Calculated properties

KNaSn₂F₆ in #146; r2SCAN; electron mass (in the ab plane) 0.75 m_e; electron mass (along c) 0.79 m_e
NaLi₂PuBr₆ in #146; r2SCAN+rVV10; distance to the next valence band of its spin 0.21 eV; distance to the valence top of the other spin 1.67 eV
CsV₂OS₂ in #123; r2SCAN; elastic constant (C11) 199 GPa; elastic constant (C12) 39.4 GPa; elastic constant (C13) 19.8 GPa; elastic constant (C33) 64.5 GPa; elastic constant (C44) 26.7 GPa; elastic constant (C66) 52.7 GPa
TiRh₄Zn₂Ge in #123; r2SCAN; mean Bader charge (Ti) 1.55 e; mean Bader charge (Rh) -0.70 e; mean Bader charge (Zn) 0.41 e; mean Bader charge (Ge) 0.42 e
SrCdSbH in #156; r2SCAN shifted to the HSE06 gap; refractive index at 589 nm (across c) 4.01; refractive index at 589 nm (along c) 3.30
C₈H₈Br₂F₂ in #14; r2SCAN+rVV10 shifted to the HSE06 gap; refractive index at long wavelengths 1.68; electronic permittivity 2.82; refractive index at 589 nm 1.70; birefringence at long wavelengths 0.066; birefringence at 589 nm 0.072; Abbe number 54
YHfCu in #139; r2SCAN; nearest neighbours (Hf–Cu) 2.69 Å; nearest neighbours (Y–Cu) 2.72 Å
Na₂ReCl₆ in #148; r2SCAN+rVV10 shifted to the HSE06 gap; onset of direct absorption at 1 per μm 3.18 eV; calculated onset above band gap 0.17 eV; onset of direct absorption at 10 per μm 3.34 eV; direct absorption at 589 nm 0.00 per μm; efficiency of an ideal solar cell 0.5 μm thick by direct absorption 2.1 %
MgIn3 in I4/mmm; r2SCAN (remark: metallic, and in good metals electrons carry most of the heat); bulk over shear modulus 4.37; longitudinal sound speed 3.04 km/s; transverse sound speed 1.27 km/s; mean sound speed 1.44 km/s; Debye temperature 148 K; minimum lattice thermal conductivity 0.37 W/(m K)
Ba₂Ga₃Ge₅ in #115; r2SCAN; electrons per atom (filled shells, Ge 4s) 1.5; band centre from the Fermi level (filled shells, Ge 4s) -8.44 eV; electrons per atom (filled shells, Ge 4p) 2.8; band centre from the Fermi level (filled shells, Ge 4p) -3.52 eV
Ag2Te in P-3m1; HSE06; calculated band gap 0.49 eV [observed: Ag2Te (P21/c): band gap = 0.01 eV (absorption derived from THz-to-UV reflectivity)]
Li₂ZnGeO₄ in #7; r2SCAN; bulk modulus 91 GPa